Computed values

With r²SCAN+rVV10, we obtain for Cu4 Fe1 S4 (I-42m) an average volume per atom of 16.4 Å^3/atom.
With DFT (r2SCAN), we obtain for Co1 Ga2 (P4/mmm) (-2% (110) biaxial strain) an average volume per atom of 14.3 Å^3/atom.
In the lab, unstrained CaF2 (Fm-3m) shows a volume of 13.59 Å³/atom (diffraction). With WC, we obtain for CaF2 (Fm-3m) (-1.5% uniaxial strain along [110]) an average volume per atom of 13.2 Å^3/atom.
Calculations on ordered Mg₀.₇₅Zn₀.₂₅Te (P-43m) with DFT (r2SCAN) yield an average volume per atom of 32.5 Å^3/atom.
Calculations on BaSrF2 (R-3m) (-1.5% biaxial strain in the (0001) plane) with optB86b-vdW yield an average volume per atom of 27.5 Å^3/atom.
With HISS+SOC, we obtain for Cu2 In1 La1 O4 (P-3m1) (+1.5% (0001) biaxial strain) an average volume per atom of 16.1 Å^3/atom.
With vdW-DF2, we obtain for Pb1 S1 Se1 Sn1 (Pmm2) an average volume per atom of 31.0 Å^3/atom.
Calculations on Ca2 N2 Ru1 (I4/mmm) with SCAN+rVV10 yield an average volume per atom of 15.9 Å^3/atom.
With DFT (r2SCAN), we obtain for Ir1 Nb2 Ti3 (R-3m) an average volume per atom of 16.9 Å^3/atom.
Calculations on SrCaSnO4 (Pmc21) with HISS yield an average volume per atom of 13.7 Å^3/atom.
With DFT (r2SCAN), we obtain for Ga1 Y1 Zn1 (P6₃mc) (under 4 GPa) an average volume per atom of 19.1 Å^3/atom.
Calculations on SiSn (P63mc) (at 1 GPa) with DFT (LDA) yield an average volume per atom of 25.5 Å^3/atom.